formula & space group & system & method & result & experimental value \\
\hline
PaN & Fm-3m & (100) surface & r2SCAN+rVV10 & WF 2.70 eV & - \\
hexagonal perovskite Nb$_4$Ba$_5$O$_{15}$ & - & - & HSEsol & ε$_s$ 56.9 & static permittivity = 38.4 (polycrystal, microwave TE011 resonance) \\